Calculated properties

compound & space group & system & theory & remark & result & measured \\
\hline
clean TiN(100) & - & reaction pyrrole → C4H4N* + H* (by C-H scission, with the H going to the surface's N), 1.16 nm² cell, gas at 10 Pa & transition-state theory on rev-vdW-DF2//r2SCAN+rVV10 & this method missed its lab check on sticking probabilities; its electronic state is in doubt; the product can fall back, so it assumes a further step that takes 1 s; with estimated vibrations & log10 of the net rate per site in s⁻¹, ignoring competing reactions (150 °C) -18.3; log10 of the net rate per site in s⁻¹, ignoring competing reactions (250 °C) -17.2; log10 of the net rate per site in s⁻¹, ignoring competing reactions (350 °C) -16.4; log10 of the net rate per site in s⁻¹, ignoring competing reactions (450 °C) -15.9 & - \\
amorphous Al$_{2}$O$_{3}$ on an amorphous In$_{3}$GaZn$_{2}$O$_{8}$ substrate & - & Al atom (bonded to 5 O at 1.79 to 1.98 Å; 0.8 Å into the amorphous Al2O3 from the interface) in a stack & DFT-HSE06 & one small model of the interface & intrinsic-atomic-orbital (IAO) charge of Al (ground state) 1.27 e & - \\
amorphous Si$_{3}$N$_{4}$ slab terminated by F (4.3 per nm²) and NH (4.3 per nm²) & - & reaction SiMe3(NMe2) → SiMe3* + NMe2* (opening one of the surface's Si-N bonds; SiMe3(NMe2) = (dimethylamino)trimethylsilane), 1.16 nm² cell, gas at 10 Pa & transition-state theory on optB88-vdW//r2SCAN+rVV10 & r2SCAN+rVV10 missed its lab check on sticking probabilities; its edge-sharing tetrahedra may be unusually reactive; one patch of a glass that a learned potential made; the saddle covers only part of the step; the slab has a lower form; with estimated vibrations & Arrhenius activation energy of the reaction from the adsorbed state (250 °C) 1.04 eV; log10 of the rate constant of the reaction from the adsorbed state in s⁻¹ (250 °C) 0.6; log10 of the reverse rate constant in s⁻¹ (250 °C) 2.5; log10 of the forward rate per site in s⁻¹, ignoring the reverse reaction (250 °C) -5.5 & - \\
amorphous In-Zn oxide (In:Zn = 2:1) & - & In atom (bonded to 6 O; 3.78 Å from the defect) at interstitial H (charge -1; as a hydroxyl; nearest metals Zn at 2.5 Å, Zn at 2.6 Å, In at 2.6 Å, In at 2.6 Å and In at 2.8 Å) & HSE06 on r2SCAN geometries & such values missed their lab check, which had only other elements; a learned potential made the glass; it may ionize in a larger cell; metals trap two of the electrons, and in HSE06 such forms are almost never as stable as charge +1; includes a lasting rearrangement of the glass & quadrupole coupling C_Q of ¹¹⁵In -192 MHz & - \\
interstitial C at the asymmetric 86° grain boundary (8 -9 1 5)/(4 -3 -1 -15) in hcp Ru & - & site ranked 44 of 84 from the most stable by a learned potential, 0.97 solute atoms per nm² & DFT-r2SCAN & not checked against measurements & segregation energy from its most stable site in bulk Ru (negative if bound) -0.68 eV & - \\
interstitial B at the Σ3 (112)[1-10] STGB in CsCl-structured NiAl & - & 2.49 solute atoms per nm² & DFT-r2SCAN & - & shortest B-Ni distance 1.88 Å; shortest B-Al distance 2.15 Å; Bader charge of the B solute -1.40 e; expansion normal to the boundary, relative to the clean one 0.13 Å & - \\
amorphous InGaZnO$_{4}$ with a low mass density of 5.53 g cm⁻³ & - & O atom (bonded to 2 In, 1 Ga and 1 Zn at 1.89 to 2.26 Å), defect-free, quenched sample 8 & DFT-r2SCAN & such values missed their lab check; a learned potential made the glass; the sign means little, as η is near 1 & quadrupole coupling C_Q of ¹⁷O 2.80 MHz; field-gradient asymmetry η 0.91 & - \\
Al4Ca & I4/mmm & 0.2 at.% excess Al & RPBE + transition-state theory with r2SCAN vibrations & the same calculation in r2SCAN missed its lab check on diffusion in compounds; a lower path may exist & Arrhenius activation energy at 300 °C of the net-transport (not tracer) diffusivity of Al (in the basal plane) 0.82 eV; log10 of the net-transport (not tracer) diffusivity of Al in cm²/s at 100 °C (in the basal plane) -13.9; log10 of the net-transport (not tracer) diffusivity of Al in cm²/s at 300 °C (in the basal plane) -10.1; log10 of the net-transport (not tracer) diffusivity of Al in cm²/s at 400 °C (in the basal plane) -9.0 & - \\
MoOBr$_{4}$ adspecies on the Si termination of Mo$_{3}$Si(110) & - & - & r2SCAN+rVV10//rev-vdW-DF2 & the same calculation in rev-vdW-DF2 missed its lab check on binding energies & harmonic free energy of adsorption at 10 Pa (200 °C) -2.57 eV; harmonic free energy of adsorption at 10 Pa (300 °C) -2.28 eV; harmonic free energy of adsorption at 10 Pa (400 °C) -2.00 eV & - \\
orthorhombic hafnium oxide & Pca2$_{1}$ & B$_{Hf}$ & DFT-HSE06 & a charge may not be stable; the carriers may be the host's own; the host's gap may be too narrow; not checked against measurements & transition level above valence band (+3/+2) 0.71 eV; transition level below conduction band (+3/+2) 5.37 eV; transition level above valence band (+2/+1) 0.76 eV; transition level below conduction band (+2/+1) 5.31 eV & - \\
aqueous half-reaction [CrF3(H2O)3] + e⁻ ⇌ [CrF3(H2O)]⁻ + 2 H2O & - & - & ωB97M-V/C-PCM//B3LYP-D4 with no outer waters and a literature proton hydration energy & the same calculation in ωB97M-V/SMD missed its lab check; a structure keeps a stray imaginary mode & standard reduction potential vs SHE -0.64 V & - \\
the gas-phase reaction Ni(Me-amd)2 → Ni(CH3NCNCH3)(Me-amd) + CH3 & - & Me-amd: N,N'-dimethylacetamidinate & PBE0-D3(BJ) & not checked against measurements & reaction enthalpy at 298 K 330.5 kJ/mol; reaction entropy at 298 K and 1 bar 199 J/(mol K) & - \\
one Fe atom on free-standing monolayer 1H-MoS2 with one Mo vacancy & - & where it lands, in a periodic sheet of 80 atoms & r2SCAN+rVV10 & - & highest filled level relative to the vacuum (on the atom's side) -5.58 eV; lowest empty level relative to the vacuum (on the atom's side) -5.17 eV & - \\
gaseous Hf(NCO) & - & name: (isocyanato)hafnium & ωB97X-D3(BJ) & - & zero-point energy 0.348 eV; lowest harmonic wavenumber 51 cm-1; highest harmonic wavenumber 2336 cm-1 & - \\
gas-phase dissociative ionization e⁻ + iPr-amd → CH3CNCH(CH3)2⁺ + NiPr + 2 e⁻ & - & parent molecule: the neutral radical of the N,N'-diisopropylacetamidinato ligand & ωB97M-V//ωB97X-D3(BJ) & not checked against measurements & thermochemical threshold energy at 0 K 8.86 eV & - \\
As(OEt)3 adsorbed on bare Cu(111) & - & coverage 0.67 per nm², intact & rev-vdW-DF2 & at best metastable, as a reacted form is lower in r2SCAN+rVV10 & shortest bond from adsorbate As to surface Cu 2.39 Å & - \\
reactant complex for HfI$_{4}$ + Si(OH)$_{2}$(OSiH$_{3}$)$_{2}$ → Hf(OSi(OH)(OSiH$_{3}$)$_{2}$)I3 + HI in the gas phase & - & singlet; second reactant: a molecular model of a geminal silanol; surface modeled: silica & r2SCAN-D4//ωB97X-D3(BJ) & not checked against measurements & enthalpy at 298 K relative to the separated reactants -68.9 kJ/mol & - \\
the gas-phase silylation B(CH3)3 + SiH4 → CH3B(CH3)SiH3 + CH4 & - & - & ωB97M-V//ωB97X-D3(BJ) & - & Eckart tunneling factor at the highest transition state (100 °C) 2; Eckart tunneling factor at the highest transition state (200 °C) 1.5; Eckart tunneling factor at the highest transition state (300 °C) 1.3; Eckart tunneling factor at the highest transition state (400 °C) 1.2 & - \\
vanadium on W's site beside an adatom of H in free-standing monolayer 2H-WSe2 & - & - & dielectric-dependent range-separated hybrid r2SCAN & the same atoms are lower as another defect; such values missed their lab check & transition level above valence band (+1/0) -0.01 eV; transition level below conduction band (+1/0) 2.59 eV; transition level relative to the vacuum level (+1/0) -5.78 eV; transition level above valence band (0/-1) 1.77 eV; transition level below conduction band (0/-1) 0.81 eV; transition level relative to the vacuum level (0/-1) -4.00 eV & - \\
bixbyite indium oxide & - & V$_{In}$, charge -2, spin 1/2, on the In site with 6 O at a mean 2.19 Å, about C1 symmetry, nucleus: O with 3 In at 2.20 to 2.28 Å, with the most spin & DFT-HSE06 & this charge is never the stable one & principal ¹⁷O hyperfine value (smallest in size) 74.5 MHz; principal ¹⁷O hyperfine value (middle in size) 75.4 MHz; principal ¹⁷O hyperfine value (largest in size) -300 MHz; core-polarization part of the isotropic ¹⁷O hyperfine coupling 109 MHz & - \\
MoO(CH3)Cl adsorbed on Mo(110) & - & - & rev-vdW-DF2 & some starts fell apart, so it may be short-lived & shortest bond from adsorbate Mo to surface Mo 2.42 Å; shortest bond from adsorbate C to surface Mo 2.46 Å; shortest bond from adsorbate H to surface Mo 2.10 Å; shortest bond from adsorbate Cl to surface Mo 2.65 Å; shortest bond from adsorbate O to surface Mo 2.10 Å; Mo-C bond length within the adsorbate 2.17 Å & - \\
reaction Si2H6* → 2 SiH3* on Si-terminated C54-TiSi2(111) & - & - & rev-vdW-DF2 & not checked against measurements & reaction energy (each species adsorbed separately) -0.34 eV & - \\
N-incorporated SiO$_{2}$ on Si(001) & - & Si atom (bonded to 1 O at 1.64 Å, 1 F at 1.66 Å and 2 Si at 2.33 Å; bonded to the added F; 1.3 Å into the Si from the interface) at a regular Si-Si bond with added F (charge +1; 1.2 Å into the Si from the interface) in a stack & r2SCAN ΔSCF on HSE06 geometries & atoms' shifts narrowly missed their lab check; one small model of the interface; the frozen core made Si's shifts 12% too large in test molecules & core-level Si 2p binding-energy shift (relative to the mean line inside the Si without the defect) 2.70 eV & - \\
Re–Au pair (neutral atoms, isolated) & - & lowest electronic state found, relative to the separate atoms & scalar-relativistic r2SCAN & not checked against measurements; lacks spin-orbit coupling, which matters here & interaction energy (1.8 Å apart) 6.699 eV; interaction energy (2 Å apart) 0.765 eV; interaction energy (2.2 Å apart) -1.677 eV; interaction energy (2.4 Å apart) -2.446 eV & - \\
polar orthorhombic ZrO$_{2}$ whose cation sites are 12.5% Gd and 6.25% Si, with 3.12% of the O sites vacant to compensate & - & stress-free, one quasi-random Zr26Gd4Si2O62 cell & DFT-r2SCAN & not checked against measurements; the polar phase is strongly distorted; 4f levels left out & computed band gap (counting any defect levels) 4.26 eV & - \\
(1 0 1)-oriented orthorhombic iridium monosilicide surface & Pnma & outer planes as cut: Si/Si/Si/Ir2 at depths of 0.0/1.0/1.5/1.7 Å, axes: 5.6 × 3.3 × 6.3 Å & optB88-vdW//rev-vdW-DF2 & not checked against measurements & work function 5.12 eV & IrSi (Pnma): work function = 5.08 eV (photoemission in UHV) \\
bare Rh(111) & - & reaction RuCp2 → Ru(C5H5)* + C5H5* (dissociative adsorption), 0.99 nm² cell & rev-vdW-DF2//r2SCAN+rVV10 & not checked against measurements; its electronic state is in doubt; r2SCAN+rVV10's magnetism here may be an artefact & reaction energy (from the separated reactants to the product) -2.41 eV; reaction energy (from the separated reactants to the product, at the best site found) -2.74 eV & - \\
magnesium aluminate spinel & Fd-3m & Be$_{Al}$ & r2SCAN with HSE06 band edges + a polaron self-interaction correction & this method missed its lab check on levels & zero phonon line (electron capture at charge 0) 4.85 eV; relaxation energy (electron capture at charge 0) 1.35 eV; mean phonon energy (electron capture at charge 0) 77 meV; lower bound on the Huang Rhys factor (electron capture at charge 0) 17.4; classical barrier to nonradiative capture (electron capture at charge 0) 2.28 eV; emission width at 300 K (electron capture at charge 0) 0.80 eV & - \\
tetragonal (P42/nmc) HfO2 with C on 3.12% of the cation sites & - & stress-free, one quasi-random Hf31CO64 cell & DFT (LDA) & not checked against measurements; the tetragonal cell is distorted, and is tetragonal only on average & shortest edge of the pseudocubic cell 5.003 Å; middle edge of the pseudocubic cell 5.035 Å; longest edge of the pseudocubic cell 5.125 Å & - \\
bare (111)-oriented iridium surface & - & surface Ir atom (bonded to 9 Ir, and to C of the adsorbate; 0.1 Å above the adsorbate-free surface's top heavy atom) beside intact adsorbed CF3COOH, coverage 0.98 per nm² & r2SCAN ΔSCF on r2SCAN+rVV10 geometries & its lab check passed, but had no case like this & core-level Ir 4f7/2 binding energy (from the Fermi level, calibrated to one measured line) 60.50 eV; core-level Ir 4f7/2 binding-energy shift (relative to the substrate's own line) -0.31 eV; initial-state part of the Ir 4f7/2 shift (relative to the substrate's own line) -0.49 eV; final-state (screening) part of the Ir 4f7/2 shift (relative to the substrate's own line) 0.18 eV & - \\
Ga–O scission by HF(aq) in a cluster model of In, Ga, Zn or Sn oxide such as IGZO or ITO (Ga(OH)$_{2}$(H$_{2}$O)–OIn(OH)$_{2}$(H$_{2}$O)) & - & 3 further explicit waters, etchant at 1 mol/L, a path on which the metal first binds the new group & PBE0-D3(BJ)/SMD//B3LYP-D4 & this method missed its lab check; the metal has fewer neighbors than in many solids, so may react far more easily than its film; the metal may hold too few waters; ωB97M-V's barriers on metals are below measured ones; forms with a further bridge, which can be much lower, were left out & Gibbs energy barrier at 25 °C (largest rise from the reactants or any minimum reached first) 33.1 kJ/mol; log10 of the Eyring rate per bond in s⁻¹ (25 °C, 1 mol/L of etchant) 7.0 & - \\
amorphous indium zinc oxide with an atomic In:Zn ratio of 1:1 & - & O atom (neighbours Zn at 2.00 Å (which has 4 O), Zn at 2.04 Å (4 O), In at 2.11 Å (5 O), In at 2.29 Å (5 O)), defect-free, quenched sample 4 & DFT-r2SCAN & not checked against measurements; a learned potential made the glass & initial-state O 1s binding-energy shift (relative to its element's mean in the defect-free film) 0.42 eV & - \\